Benchmark for Tb2Te4O11 (C2/c)

Volume: calculated: r2SCAN 14.62 Å³/atom | experiment: 14.54 Å³/atom (diffraction)